DFT results

Compound  Space group  System  measured  Method  Result
1T-SnSe2  P-3m1  sheet, 2 layers  -  LAK  IP 6.32 eV
ordered Sn0.5Ge0.5  I-4m2, No. 119  arsenic substitutional on germanium (AsGe), doped with 25% arsenic and biaxially strained by +1.5% in the (001) plane  -  DFT (r2SCAN)  density of states N(E) averaged over approximately EF ± 0.4 eV 0.315 states/eV per atom
luzonite-type In0.25Ga0.75P  P-43m, No. 215  -  -  PET-MAD-S 1.6+D3(BJ) (machine-learned potential)  formation energy -0.46 eV/atom
1T-HfSe2  P-3m1, No. 164  nanosheet, 2-layer-thick film  -  HSE06@PBE  electron affinity χ 4.69 eV
BiAsN2F2  C2/c, No. 15  nanosheet, 2-layer-thick film  -  DFT (LDA)  electron affinity χ 4.18 eV
BiSbTe3  -  nanosheet  -  HSE06@PBE  IP 5.42 eV
Pt4SSe3Te4  P3m1  neutral Se interstitial, 36-atom cell, from the pure elements  -  PBE+D3(BJ)  formation energy 2.34 eV
L10 AuCu  -  -  volume = 14.39 Å³/atom (diffraction)  DFT-PBE  cell volume per atom 15.0 Å^3/atom